First-principles data

When PdO2 [#225] is calculated with DFT (PBE), the density of electronic states g(E) within roughly 0.2 eV on either side of the Fermi level is 0.617 states/eV per atom, the mean magnitude of the group velocity on the Fermi surface is 3.926 10⁵ m/s and the total energy with respect to the rutile-type structure is 257.5 meV atom⁻¹.
When WPt [#123] (ε_[110] = -4.5%, uniaxial) is calculated with DFT (PBEsol), the density of electronic states g(E) within roughly 0.2 eV on either side of the Fermi level is 0.688 states/eV per atom, the mean magnitude of the group velocity on the Fermi surface is 4.765 10⁵ m/s, the strain energy is 20.45 meV atom⁻¹ and the σ_uniaxial (tensile > 0) is -8.960 GPa.
We ran DFT (PBE) on GeTaCSn [#25] and found that its density of electronic states g(E) within roughly 0.2 eV on either side of the Fermi level is 0.547 states/eV per atom and its mean magnitude of the group velocity on the Fermi surface is 4.709 10⁵ m/s.
When MnFe2Pt [Pmm2] is calculated with DFT (PBE), the density of electronic states g(E) within roughly 0.2 eV on either side of the Fermi level is 0.805 states/eV per atom, the spin polarization ratio near the Fermi energy is -19.13 % and the largest on-site spin moment is 3.387 Bohr magnetons.
When TiTaRe2 [#47] (ε_biax = +2% in the (010) plane) is calculated with DFT (PBEsol), the density of electronic states g(E) within roughly 0.2 eV on either side of the Fermi level is 0.514 states/eV per atom, the strain energy is 14.48 meV atom⁻¹ and the average in-plane stress (tensile positive) is 7.533 GPa.
Measurements on Ni (Fm-3m) find a shear modulus of 80 GPa, a Young's modulus of 200 GPa (annealed) and a C11 of 250.8 GPa (10 MHz pulse-echo). When Ni is calculated with DFT (PBEsol), the density of electronic states g(E) within roughly 0.2 eV on either side of the Fermi level is 1.607 states/eV per atom, the mean magnitude of the group velocity on the Fermi surface is 2.937 10⁵ m/s, the spin polarization ratio near the Fermi energy is -78.65 %, the Hill-averaged shear modulus GH is 107.2 GPa, the VRH-averaged elastic modulus E is 278.3 GPa and the elastic constant C11 is 317.2 GPa.
We ran LAK on Mn2FeNi3 [Cmmm] and found that its density of electronic states g(E) within roughly 0.2 eV on either side of the Fermi level is 0.637 states/eV per atom, its spin polarization ratio near the Fermi energy is -48.31 % and its largest on-site spin moment is 3.334 Bohr magnetons.
When SrCaFe2Bi4 [P4mm] is calculated with rSCAN (remark: not the ground state; doubtful), the density of electronic states g(E) within roughly 0.2 eV on either side of the Fermi level is 0.680 states/eV per atom.
When V2Si3Ge [Amm2] is calculated with DFT (PBEsol), the density of electronic states g(E) within roughly 0.2 eV on either side of the Fermi level is 0.418 states/eV per atom.
We ran WC on ordered Ta0.6Nb0.4C [#139] and found that its density of electronic states g(E) within roughly 0.2 eV on either side of the Fermi level is 0.339 states/eV per atom.
When Hf2S2SeTe [#156] is calculated with DFT-LDA, the density of electronic states g(E) within roughly 0.2 eV on either side of the Fermi level is 0.415 states/eV per atom.
We ran DFT (PBE) on MgAl [R-3m] and found that its density of electronic states g(E) within roughly 0.2 eV on either side of the Fermi level is 0.416 states/eV per atom.
We ran WC on AgCu2In [#65] (lattice parameters set to AgCu2Al values) and found that its density of electronic states g(E) within roughly 0.2 eV on either side of the Fermi level is 0.256 states/eV per atom and its mean magnitude of the group velocity on the Fermi surface is 11.23 10⁵ m/s.
We ran DFT (PBE) on SrPt2As2 [P4/nmm] (remark: doubtful: the k-mesh, or the interpolation on it, may be too coarse) and found that its density of electronic states g(E) within roughly 0.2 eV on either side of the Fermi level is 0.628 states/eV per atom.
When VWS2Se2 [P3m1] is calculated with rev-vdW-DF2, the density of electronic states g(E) within roughly 0.2 eV on either side of the Fermi level is 0.320 states/eV per atom, the spin polarization ratio near the Fermi energy is -34.48 % and the largest on-site spin moment is 0.717 Bohr magnetons.
When Cu4In3Sn [#25] (ε_[001] = +1.2%, uniaxial) is calculated with DFT (PBE), the density of electronic states g(E) within roughly 0.2 eV on either side of the Fermi level is 0.324 states/eV per atom and the σ_uniaxial (tensile > 0) is 1.236 GPa.
When Pd2Ni3 [#139] is calculated with DFT (PBE), the density of electronic states g(E) within roughly 0.2 eV on either side of the Fermi level is 1.569 states/eV per atom, the spin polarization ratio near the Fermi energy is -70.04 % and the largest on-site spin moment is 0.729 Bohr magnetons.
When NbSi3C2Ge2 [#156] (at 6 GPa) is calculated with GFN1-xTB (tight binding), the density of electronic states g(E) within roughly 0.2 eV on either side of the Fermi level is 0.643 states/eV per atom.
We ran r2SCAN meta-GGA on BaSrTa2O6 [#38] and found that its density of electronic states g(E) within roughly 0.2 eV on either side of the Fermi level is 0.234 states/eV per atom.
When Hf3SSe4Te [P3m1] is calculated with optB88-vdW, the density of electronic states g(E) within roughly 0.2 eV on either side of the Fermi level is 0.144 states/eV per atom.
We ran DFT (PBEsol) on Pd2Ni2GeSi3 [#6] and found that its density of electronic states g(E) within roughly 0.2 eV on either side of the Fermi level is 0.317 states/eV per atom.
We ran DFT (PBEsol) on rock-salt InP and found that its density of electronic states g(E) within roughly 0.2 eV on either side of the Fermi level is 0.529 states/eV per atom and its mean magnitude of the group velocity on the Fermi surface is 7.428 10⁵ m/s.
When Hf3CN [#160] is calculated with DFT (PBEsol), the density of electronic states g(E) within roughly 0.2 eV on either side of the Fermi level is 0.612 states/eV per atom, the intraband plasma frequency ωp (isotropic average) is 3.145 eV, the ħω_p,ab is 3.292 eV, the Drude plasma frequency for light polarized along c is 2.827 eV, the direction-averaged ρλ is 14.41 10⁻¹⁶ Ω m² and the ρλ perpendicular to the c-axis is 13.28 10⁻¹⁶ Ω m².
When La2RuCuSb4 [#115] is calculated with DFT (PBE), the density of electronic states g(E) within roughly 0.2 eV on either side of the Fermi level is 0.734 states/eV per atom, the spin polarization ratio near the Fermi energy is 1.36 % and the largest on-site spin moment is 0.222 Bohr magnetons.
When a nanosheet of ZrSnSe4 is calculated with DFT (PBE), the density of electronic states g(E) within roughly 0.2 eV on either side of the Fermi level is 0.204 states/eV per atom.
We ran DFT-LDA on TiMoN2 [#187] and found that its density of electronic states g(E) within roughly 0.2 eV on either side of the Fermi level is 0.572 states/eV per atom and its mean magnitude of the group velocity on the Fermi surface is 2.772 10⁵ m/s.
We ran DFT (PBEsol) on In2AlP2Sb [P3m1] (remark: doubtful) and found that its density of electronic states g(E) within roughly 0.2 eV on either side of the Fermi level is 0.044 states/eV per atom.
We ran PBE+D3(BJ) on CuSnO2 [#99] and found that its density of electronic states g(E) within roughly 0.2 eV on either side of the Fermi level is 0.378 states/eV per atom and its mean magnitude of the group velocity on the Fermi surface is 3.602 10⁵ m/s.
When Ti4MoCAs4 [#156] is calculated with DFT (PBE), the density of electronic states g(E) within roughly 0.2 eV on either side of the Fermi level is 0.849 states/eV per atom, the spin polarization ratio near the Fermi energy is -12.62 % and the largest on-site spin moment is 0.496 Bohr magnetons.
We ran optB86b-vdW on VSn2 [#180] and found that its density of electronic states g(E) within roughly 0.2 eV on either side of the Fermi level is 0.716 states/eV per atom, its spin polarization ratio near the Fermi energy is 28.80 % and its largest on-site spin moment is 0.501 Bohr magnetons.
We ran WC on Ta2NbW2C5 [#12] and found that its density of electronic states g(E) within roughly 0.2 eV on either side of the Fermi level is 0.406 states/eV per atom.
We ran DFT (PBE) on IrSnO4 [Cmmm] (+3% biaxial strain in the (100) plane) and found that its density of electronic states g(E) within roughly 0.2 eV on either side of the Fermi level is 0.482 states/eV per atom, its spin polarization ratio near the Fermi energy is -13.20 %, its largest on-site spin moment is 0.337 Bohr magnetons and its average in-plane stress (tensile positive) is 13.17 GPa.